hybrid DFT (HSE06) gives Sr2Sc (I4/mmm) an average electron speed at the Fermi level of 2.142 10⁵ m/s.
DFT (r2SCAN) predicts that orthorhombic lanthanum indate (Pnma) (under uniaxial strain of -2.25% in the [100] direction, other dimensions fixed) (remark: without LO-TO splitting) has an ω$_{max}$(Γ) of 641 cm⁻¹.
DFT (PBEsol) predicts that tetragonal Cs$_2$SrCl$_4$ (I4/mmm) has a m$_h$* (harmonic average over directions) of 3.088 m₀.
evGW0@r2SCAN predicts that GeSi4 (C2/m) has a computed lowest direct bandgap of 1.465 eV.
DFT (PBEsol) gives orthorhombic MgGa$_2$SnN$_4$ (Pmm2) an electron band mass of 0.11 m₀.
N12 predicts that tetragonal Hf$_2$Si$_2$SeS (P4mm) has a minimum optical phonon frequency ω$_{min}$ at the Γ point (imaginary modes negative) of 98.90 cm⁻¹.
M06-SX predicts that rhombohedral YSc$_2$AlN$_4$ (R$\bar{3}$m) (under biaxial strain of -0.8% in the (10$\bar{1}$0) plane) has a computed energy band gap of 1.38 eV.
HISS+SOC gives InGa2Al3P6 (P3m1) an electron band mass of 0.31 m₀.
DFT (r2SCAN) predicts that monoclinic Pt$_6$CdAg$_3$ (Pm) (ε$_{biax}$ = +2.25% in the (010) plane, all other strains zero) has a density of states within about 0.2 eV of the Fermi energy of 0.586 states/eV per atom, an elastic strain energy of 20.62 meV per atom and an average in-plane normal stress (+ tensile, − compressive) of 8.508 GPa.
SCAN gives orthorhombic ordered Ga$_{0.2}$Al$_{0.8}$N (Imm2) (remark: doubtful) an electron band mass of 0.38 m₀.
PET-OMat-S+D3(BJ) (machine-learned potential) predicts that trigonal Ga$_3$AlPAs$_3$ (P3m1) (under biaxial strain of +2% in the (0001) plane) has an elastic strain energy of 8.947 meV per atom and an average in-plane normal stress (+ tensile, − compressive) of 3.119 GPa.
r2SCAN+D3(BJ) gives triclinic iodine trichloride (ICl$_3$) (P$\bar{1}$) (at 6 gigapascals) an atomic volume of 23.8 Å³/atom. Measurements on ICl3 (P-1) at ambient pressure find a volume of 30.47 Å³/atom (diffraction).
SCAN+rVV10 gives tetragonal Ca$_2$Sc$_2$O$_5$ (P4/mmm) (remark: doubtful) a m$_h$* (harmonic average over directions) of 1.156 m₀.
DFT (PBEsol) gives cubic SrMgZnAl (F$\bar{4}$3m) (at 1.5 gigapascals) (remark: without LO-TO splitting) an ω$_{max}$(Γ) of 232 cm⁻¹.
DFT (PBEsol) predicts that tetragonal ordered Mg$_{0.25}$Zn$_{0.75}$O (I$\bar{4}$2m) (under uniaxial strain of +1% in the [100] direction, other dimensions fixed) has an elastic strain energy of 0.219 meV per atom and a uniaxial stress (tension positive) of 1.635 GPa.
hybrid DFT (HSE06) predicts that monoclinic Sn$_2$Ge$_2$Se$_3$Te (Pm) (+3% strain applied along the [010] axis) has a computed energy band gap of 0.98 eV.